{"formula": "Tl2Pt3SeS3", "sg": "P-1", "xc": "hybrid DFT (HSE06)", "calculated smallest valence-to-conduction band separation at the same k-point [eV]": 0.90}
{"formula": "MnAg11O2", "sg": "P2/m", "xc": "DFT (r2SCAN)", "calculated density [g cm⁻³]": 9.52, "ΔE vs. competing phases [meV atom⁻¹]": 22, "cohesive energy of the solid [eV per atom]": 3.30, "total DOS at the Fermi energy [per eV per atom]": 0.22}
{"formula": "SnTe2S6", "sg": "R-3", "xc": "r2SCAN+rVV10", "formation energy [eV per atom]": -0.13}
{"formula": "manganese(IV) oxide", "sg": "I4/m", "lab value": "volume 11.43 Å³/atom (diffraction)", "xc": "hybrid DFT (HSE06)", "mean atomic volume [Å³ per atom]": 11.1}
{"formula": "potassium titanium bismuth oxide (K2Ti2Bi2O)", "sg": "I4/mmm", "xc": "DFT (r2SCAN)", "mean atomic volume [Å³ per atom]": 25.1}
{"formula": "BaThAt6", "sg": "R-3", "xc": "DFT (r2SCAN)", "formation energy [eV per atom]": -1.35}
{"formula": "cesium indium chloride (CsInCl3)", "sg": "R-3", "lab value": "CsInCl3 (charge-ordered distorted double perovskite, I4/m): optical gap 2.9 eV (300 K, optical absorbance in diamond anvil cell)", "xc": "hybrid DFT (HSE06)", "calculated smallest valence-to-conduction band separation at the same k-point [eV]": 2.77}
{"formula": "tetragonal lead titanium oxide", "lab value": "density 7.9 g/cm³ (single crystal)", "xc": "r2SCAN+rVV10", "calculated density [g cm⁻³]": 7.96, "ΔE vs. competing phases [meV atom⁻¹]": -40, "cohesive energy of the solid [eV per atom]": 5.91}
{"formula": "Sc2RuIr", "sg": "Fm-3m", "xc": "DFT (r2SCAN)", "formation energy [eV per atom]": -0.90}
{"formula": "chromium vanadium fluoride (CrVF4)", "sg": "C2/m", "xc": "r2SCAN+rVV10", "formation energy [eV per atom]": -2.87}
{"formula": "CH2P2Cl4", "sg": "C2", "xc": "r2SCAN+D4", "formation energy [eV per atom]": -0.52}
{"formula": "CsLiCl2", "sg": "C2/c", "xc": "hybrid DFT (HSE06)", "calculated smallest valence-to-conduction band separation at the same k-point [eV]": 6.67}
{"formula": "thallium cobalt chloride (Tl3CoCl5)", "sg": "P2221", "lab value": "Tl3CoCl5 (I4/mcm): volume 28.62 Å³/atom (diffraction)", "xc": "r2SCAN+U", "mean atomic volume [Å³ per atom]": 27.8}
{"formula": "Hf3Rh3Sb2As", "sg": "Imm2", "xc": "DFT (r2SCAN)", "mean atomic volume [Å³ per atom]": 19.8}
{"formula": "cubic trilithium antimonide", "lab value": "density 3.29 g/cm³ (β)", "xc": "DFT (r2SCAN)", "calculated density [g cm⁻³]": 3.38, "ΔE vs. competing phases [meV atom⁻¹]": 10, "cohesive energy of the solid [eV per atom]": 2.55}
{"formula": "ordered Rb0.5Na0.5CuO2", "sg": "Cmmm", "xc": "r2SCAN+rVV10", "G [GPa]": 26, "elastic modulus (E) [GPa]": 66}